Computed values

SiB2O5 (space group P212121); r²SCAN; E_f: -2.65 eV per atom
Co2BeZn (space group P-6m2, hexagonal); r²SCAN; atomic volume: 10.7 Å³ per atom
YSiBO5 (space group C2/c); r²SCAN; magnetic moment per atom: 0.00 μB/atom
Fe3Co2 (space group R-3m, rhombohedral); r²SCAN; E_f: -0.16 eV per atom
CuGaP (space group P-3m1, trigonal); r2SCAN+rVV10; magnetic moment per atom: 0.00 μB/atom
LaGa2P3 (space group P2_1/m, monoclinic); r2SCAN+rVV10; atomic volume: 21.5 Å³ per atom
α-bismuth iron oxide; r2SCAN+U; site magnetic moment (max.): 3.90 μB; saturation magnetization: 0.00 T; E(lowest non-FM order) − E(FM): -210 meV per magnetic atom; vs experiment: ordered moment 3.9 μB (for Fe, give or take 0.2, including the spin that spreads onto neighbouring oxygen, at 5 K, by inelastic neutron scattering, on a single crystal); BiFeO3 (R3c): saturation magnetisation 0.03213 T (298 K, weak ferromagnetism of thin film, fields up to 10 kOe, VSM)
TiSbTe4 (space group P2_1/m, monoclinic); r2SCAN+rVV10; E_f: -0.42 eV per atom
rhombohedral La2Co7 (0001) surface; r²SCAN; workfunction: 2.47 eV
GeSbSe4 (space group C2/m, monoclinic); r2SCAN+rVV10; D_calc: 4.99 g/cc; decomposition energy ΔEd (compound minus competing phases): 42 meV/atom; E_coh per atom: 3.17 eV per atom; density of states at the Fermi energy: 0.04 per eV per atom
Co2IrO4 (space group Imma, orthorhombic); r2SCAN+U; E_f: -1.10 eV per atom
MoMn7As6 (space group Cm); r2SCAN+rVV10; atomic volume: 16.5 Å³ per atom
TmFe8Si4 (space group I4/mmm, tetragonal); r²SCAN; D_calc: 7.38 g/cc; decomposition energy ΔEd (compound minus competing phases): 72 meV/atom; density of states at the Fermi energy: 0.51 per eV per atom
Ti3VMn2C (space group P4/mmm, tetragonal); PBEsol+DMFT at 600 K with a fixed double counting, paramagnetic; DMFT spectral gap in the paramagnetic state: 0.0 eV; effective mass enhancement from dynamical mean-field theory: 1.33; Sommerfeld parameter γ per f.u. in dynamical mean-field theory (DMFT): 25.6 mJ/(mol K²); largest unscreened (instantaneous) local moment along one axis within DMFT: 2.03 μB; maximum persistent local magnetic moment along one axis in the paramagnetic state (DMFT): 0.42 μB
zirconium triselenide (space group P2_1/m, monoclinic); r2SCAN+rVV10; D_calc: 5.66 g/cc; E_coh per atom: 4.76 eV per atom
YCF7 (space group P2_1, monoclinic); r2SCAN+rVV10; D_calc: 3.30 g/cc; decomposition energy ΔEd (compound minus competing phases): 64 meV/atom; E_coh per atom: 5.11 eV per atom